Calculated properties

| Formula | Symmetry | System | experimental value | Functional | Cell volume per atom [Å^3/atom] |
|---|---|---|---|---|---|
| Nb₄Ge₃C | P4̄3m, cubic | - | - | PET-MAD-S 1.6 (machine-learned potential) | 21 |
| CaBaTi₂O₆ | P4/mmm, tetragonal | - | - | SevenNet-l3i5+D3(BJ) (machine-learned potential) | 12 |
| ZnFeO2 | P4/mmm | - | - | PBE | 10 |
| TiSn₂S₅Se | P3m1, trigonal | under uniaxial strain of +2.25% in the [0001] direction | - | MACE-MPA-0+D3(BJ) (machine-learned potential) | 22 |
| Hf₅SnN₆ | C2/m, monoclinic | +1.2% (010) biaxial strain | - | PBEsol | 12 |
| Ge (germanium) | I4/mmm, tetragonal | - | Ge (Fd-3m): volume = 22.64 Å³/atom (298 K, diffraction) | LDA | 24 |
| IrCo₂ | C2/c, monoclinic | -1.5% (001) biaxial strain | - | MACE-MPA-0 (machine-learned potential) | 12 |
| Fe₂GeO₅ | Cmc2₁, orthorhombic | - | - | PBE+U | 11 |
| HfOS | P213 | - | - | CHGNet 0.3.0 (machine-learned potential) | 15 |
| Co₃Ni₂Si₁₀ | C2/m, monoclinic | under uniaxial strain of -2% in the [100] direction | - | PET-OMat-S (machine-learned potential) | 13 |
| VWSi₄ | Cmmm, orthorhombic | under uniaxial strain of +1% in the [100] direction | - | r2SCAN | 13 |
| TiS₂ (titanium disulphide) | P3̄m1, trigonal | - | volume = 18.96 Å³/atom (diffraction) | r²SCAN+rVV10 | 19 |